cubic InW3 [#225]; GGA-PBE; enthalpy of formation: 0.6 eV per atom
tetragonal LaPt2GeSi [#129]; GGA-PBE; enthalpy of formation: -1.0 eV per atom
monoclinic SnGeSb4Te8 [#8]; PBE+D3(BJ); enthalpy of formation: -0.1 eV per atom
InGaNAs [P3m1]; GGA-PBE; enthalpy of formation: -0.1 eV per atom
hexagonal MoPI [#186], nanosheet, 1-layer; PET-MAD-S 1.6 (machine-learned potential) (remark: doubtful: it includes the strain energy of another functional's geometry); enthalpy of formation: 0.0 eV per atom
trigonal VSiC2 [#156]; SevenNet-0 (machine-learned potential); enthalpy of formation: 0.0 eV per atom
In2AsBi [P4mm]; PET-OMat-S (machine-learned potential) (remark: doubtful: it includes the strain energy of another functional's geometry); enthalpy of formation: 0.1 eV per atom
rhombohedral In2Ga2Sb3P [#160]; SevenNet-l3i5 (machine-learned potential); enthalpy of formation: -0.2 eV per atom
monoclinic Hf2Zr2S5Se3 [#8]; PBE+D3(BJ); enthalpy of formation: -1.5 eV per atom
Sc2Ga4YAlN8 [I-4m2]; GGA-PBE (remark: doubtful: it includes the strain energy of another functional's geometry); enthalpy of formation: -0.9 eV per atom
ZnCdIn4O8 [F-43m]; GGA-PBEsol; enthalpy of formation: -1.6 eV per atom
monoclinic Mg2GeSiN4 [#4]; SevenNet-0 (machine-learned potential); enthalpy of formation: -0.9 eV per atom
trigonal Cs2CoNiCl6 [#164]; r²SCAN; enthalpy of formation: -1.6 eV per atom
AuCuO4F2 [C2], sheet, 1 layer; SevenNet-l3i5+D3(BJ) (machine-learned potential); enthalpy of formation: -0.4 eV per atom
Ni3Sn-type lanthanum trialuminide; PET-MAD-S 1.6 (machine-learned potential); enthalpy of formation: -0.5 eV per atom; vs experiment: formation enthalpy = -176 kJ/mol (powder, direct calorimetry)
rhombohedral ZnNi3TiSiO8 [#160]; GGA-PBE (remark: doubtful: it includes the strain energy of another functional's geometry); enthalpy of formation: -1.7 eV per atom